r2SCAN meta-GGA run on aluminium niobate (AlNbO₄) in P-4m2, at the lattice parameters of GaNbO₄ finished: computed bandgap = 2.52 eV
GW (G₀W₀@PBE) run on rhombohedral PZO in R3m finished: computed bandgap = 3.53 eV
HSE06@PBE run on SnSi11 in Cm finished: computed bandgap = 0.87 eV
r2SCAN meta-GGA run on Cu₂O₂Pb in C2/c finished: computed bandgap = 0.87 eV; vs measured: band gap 1.7 eV (powder, optical measurement)
HSE06@PBE run on 3R-molybdenum disulphide in R3m finished: computed bandgap = 1.25 eV
revPBE run on IrCuAl in C2/m, at 8 GPa finished: computed bandgap = 0.00 eV
r2SCAN meta-GGA run on S₄TiZr in P-4m2, at p = 4 GPa finished: computed bandgap = 0.47 eV
TPSS run on AlYO3 in P3m1, +2% biaxial strain in the (0001) plane finished: computed bandgap = 3.03 eV
PBE0@PBE run on rock salt magnesia, +1.2% (001) biaxial strain finished: computed bandgap = 6.73 eV; vs measured: unstrained MgO (Fm-3m): band gap 7.67 eV (ground-state structure, not zinc-blende)
PBEsol0 run on AgAuHgSe₄Si in I-4 (remark: doubtful: the run may have ended in a false, metastable or unconverged electronic or spin state) finished: computed bandgap = 0.36 eV
HSE06+D3(BJ)-ATM run on Bi₂F₈KRb in P2/m finished: computed bandgap = 6.13 eV
PBE0 run on Ba₂HfO₆Ti in P4/mmm (remark: doubtful: the cells may differ in a second way, such as a distortion that only some of them made, so their differences needn't come from the stated change) finished: computed bandgap = 4.58 eV; vs measured: BaHf0.5Ti0.5O3 (alloy, amorphous): optical gap 4.6 eV (film, direct allowed transition fit, spectroscopic ellipsometry)
r2SCAN meta-GGA run on GeSeSn₃Te₃ in R3m, -1% (0001) biaxial strain (remark: doubtful: so small a gap may close between the k-points) finished: computed bandgap = 0.06 eV
DFT-LDA run on Br₆GeZn, 2D slab, at the lattice parameters of CdGeBr₆ finished: computed bandgap = 1.51 eV
DFT (PBE) run on zinc blende aluminum antimonide, +1.6% (001) biaxial strain finished: computed bandgap = 1.02 eV; vs measured: unstrained AlSb (zincblende, F-43m): band gap 1.58 eV (300 K)
DFT (PBE) run on CdPbTe₂ in P3m1 finished: computed bandgap = 0.84 eV
r2SCAN meta-GGA run on InNiZnZr₂ in Cmmm finished: computed bandgap = 0.00 eV
GW (G₀W₀@PBE) run on Ga₄S₃Se in P3m1, +1.5% (0001) biaxial strain finished: computed bandgap = 2.05 eV
TPSS run on rock-salt AgF in Fm-3m, +2.4% uniaxial strain along [001], other dimensions held finished: computed bandgap = 0.00 eV; vs measured: unstrained AgF (rocksalt, Fm-3m): band gap 2.8 eV (indirect)
PBE0@PBE run on MoS₅Se₃W₃ in Pm, at p = 6 GPa finished: computed bandgap = 1.69 eV
DFT (PBE) run on K₄P₂Zn in R-3m, [0001]–[1-100] shear strain: +4.5% finished: computed bandgap = 0.95 eV
GW (G₀W₀@PBE) run on AlGaInP₃ in Cm, at p = 2 GPa finished: computed bandgap = 2.16 eV
DFT-LDA run on Al3PAs2 in P3m1, -0.5% biaxial strain in the (0001) plane finished: computed bandgap = 1.25 eV
HSE06@PBE run on AlIn₄N₈Y₃ in C222, +1.5% [100] uniaxial strain finished: computed bandgap = 1.83 eV